Computed values

formula; space group; experiment; method; remark; ΔHf [eV atom⁻¹]
hexagonal La2O2S; P-3m1; formation enthalpy -1724 kJ/mol (powder, average of compiled experimental values); MS2; -; -3.29
tetragonal CsO₂; -; formation enthalpy -286.2 kJ/mol (single crystal, 298 K); r²SCAN+D3; -; -0.98
K2B4O7; P-1; K2B4O7 (phase not stated): formation enthalpy -2.658 eV/atom (polycrystal, 298 K, solution calorimetry); r²SCANh; -; -2.59
Ti₂InC MAX phase; -; -; PBE+D3; -; -0.71
1T-TiSe₂; -; -; optB86b-vdW; -; -1.15
Li₂O (lithium oxide); Fm-3m, no. 225; formation enthalpy -145 kcal/mol; BEEF-vdW, with its ensemble's spread; -; -1.91
Ti2AlC MAX phase; P63/mmc; -; LDA; -; -0.76
DyAs; Fm-3m; formation enthalpy -78.1 kcal/mol (NaCl structure); MS2; -; -1.60
B2 ZrRu; -; formation enthalpy -137 kJ/mol, or -0.712 eV/atom (calorimetry); revPBE; -; -0.65
monoclinic TlGaSe2; C2/c; -; rev-vdW-DF2; it relaxed far from the starting structure; -0.55
MoBr₃ (molybdenum bromide); Pmmn, no. 59; MoBr3 (phase not stated): formation enthalpy -284 kJ/mol (298 K); BEEF-vdW; -; -0.61
YCu₂ intermetallic; Imma, no. 74; -; MS2; -; -0.24
cubic Cs₂KMnF₆; -; -; r²SCAN+rVV10; -; -3.09
filled skutterudite CaFe₄Sb₁₂; -; -; PBE0; -; -0.05
half-Heusler HfNiSn; F-43m, no. 216; -; BLYP; -; -0.56
Gd2O3; Ia-3; formation enthalpy -1819.6 kJ/mol (298.15 K); GGA-PBE; -; -3.46